DFT results

When Ni5Cu4 (I4/mmm, #139) is calculated with DFT (PBEsol), the volume is 10.7 Å³ per atom.
We ran DFT (PBEsol) on a (110) film of Ir2Co (about 9 Å thick ({100} on the underlying cubic axes), with Fe for the outermost Co) and found that its net moment is 0.51 μB per atom.
When Y3Al2 (P4/mbm) is calculated with r2SCAN meta-GGA, the lattice constant a is 7.959 Å and the lattice constant c is 4.237 Å.
We ran DFT (PBEsol) on molybdenum replacing tungsten in inverse trirutile WV2O6 (site fraction 1/4) (remark: doubtful) and found that its substitution energy is 0.23 eV.
When a sheet of TaS2H (R3m) (4 layers) is calculated with rev-vdW-DF2 (remark: doubtful), the ionization potential is 6.39 eV.
We ran r2SCAN-L on platinum replacing gold (next to 4 In and 4 Sb) in Au3In3BiSb2 (P3m1, #156) (site fraction 1/12) (remark: doubtful: it includes the strain energy of another functional's geometry) and found that its substitution energy is -0.98 eV.
When nickel replacing platinum (next to 6 Pt and 6 Rh) in Rh2Pt7 (P-31m, #162) (site fraction 1/21) is calculated with DFT (PBEsol) (remark: doubtful), the density of states within about 0.4 eV of the Fermi level is 1.567 states/eV per atom and the net spin moment of the cell is 2.349 μB.
We ran HSE06 hybrid DFT on magnesium replacing bismuth (site 1 of 2) in GeBi4Te7 (P-3m1, #164) (site fraction 1/12) (remark: doubtful: the k-mesh, or the interpolation on it, may be too coarse) and found that its theoretical widest gap near the Fermi level is 0.929 eV. In the lab, undoped GeBi4Te7 (P-3m1) shows a band gap of 0.21 eV (powder, temperature dependence of resistivity in the intrinsic region).